First-principles data

Li4ClF3 [Pm-3m] by PBEsol -> θ_D from the mean sound velocity 596.0 K
InAuPdSn [P3m1] by PBEsol -> density of states N(E) averaged over approximately E_F ± 0.2 eV 0.503 states/eV per atom, average band velocity magnitude at E_F 7.984 10⁵ m/s, polarization-averaged intraband plasma energy 7.112 eV, basal-plane Drude plasma energy ħω_p 7.737 eV, Drude ħω_p (c-axis component) 5.660 eV, bulk resistivity × MFP, directional mean 9.445 10⁻¹⁶ Ω m²
ZrTa2C3 [P-3m1] by LDA (remark: doubtful: it includes the strain energy of another functional's geometry) -> formation energy from the elements -0.80 eV per atom
B3 aluminum phosphide by PBEsol on HSE06 bands + SOC -> electron mobility averaged over all directions at room temperature 524.0 cm²/Vs, Tr(μ_h)/3 at room temperature 97.24 cm²/Vs; vs observed: electron mobility 80 cm²/(V s) (295 K, Hall mobility)